tetradymite-type Sb2SeTe2 (space group R-3m), +1.6% biaxial strain in the (0001) plane by PBE+D3(BJ) → a-axis lattice constant 4.254 angstrom, c-axis length 28.81 angstrom, theoretical density 6.374 g/cm^3, nearest-neighbor distance averaged over all atoms 3.001 angstrom, shortest Se–X distance (X in the first shell) 3.007 angstrom, maximum distance from Se to its first-shell neighbors 3.007 angstrom; vs observed: unstrained Sb2SeTe2 (rhombohedral tetradymite, R-3m): a = 4.178, c = 29.896 Å (300 K, hexagonal setting, powder XRD)
Pb2HfTiO6 (space group P4mm), -0.75% biaxial strain in the (100) plane by r2SCAN → volume 13.4 Å^3/atom
MgMnBr4, sheet by HSE03 → E_vac − E_VBM 7.09 eV
AgIn (space group Pm-3m) by PBE → theoretical density 8.618 g/cm^3, nearest-neighbor distance averaged over all atoms 3.032 angstrom, a-axis lattice constant 3.501 angstrom, average nearest-neighbor distance at the 8-coordinate In site 3.032 angstrom
Nb2SSe2Te (space group P3m1), P3m1 order with 31% unlike pairs by SCAN → average DOS within approximately ±0.4 eV of the Fermi level 0.723 states/eV per atom
MoS2, free-standing 2D crystal, -1.2% biaxial strain in its plane by PBE → wavenumber of the lowest-lying optical phonon at the Brillouin zone centre (negative if imaginary) 279.7 cm⁻¹
Co2NBr (space group P3m1) by PBE (remark: doubtful) → total magnetic moment per atom 0.25 μ_B/atom
Nd2NiO4 (space group I4/mmm) by HSE06 → total magnetic moment per atom 0.86 μ_B/atom
SrNbO2Se (space group P4/mmm), at 10 GPa by LDA → volume change -6.487 %
Mo6AlSn (space group Pm-3) by PBE → ΔHf -0.08 eV/atom
Y2CoAgBi2 (space group R3m), +2% biaxial strain in the (0001) plane by rev-vdW-DF2 → calculated direct band gap 0.219 eV
ZnHgAsBr (space group P3m1) by SevenNet-l3i5 (machine-learned potential) → wavenumber of the lowest-lying optical phonon at the Brillouin zone centre (negative if imaginary) 29.76 cm⁻¹
Tl2IBr (space group P4/mmm) by PBE → conduction-band effective mass 0.32 m_e
Si (space group C2/m), +1.6% biaxial strain in the (001) plane by PBE → volume 21.7 Å^3/atom; vs observed: unstrained Si (Fd-3m): volume = 20.02 Å³/atom (300 K, diffraction)
Pb2ZrTiO6 (space group P4mm) by BLYP → calculated direct band gap 2.493 eV
BaNb2Bi2O11 (space group R-3m) by PET-OMat-S+D3(BJ) (machine-learned potential) (remark: without LO-TO splitting) → ω_max(Γ) 900 cm⁻¹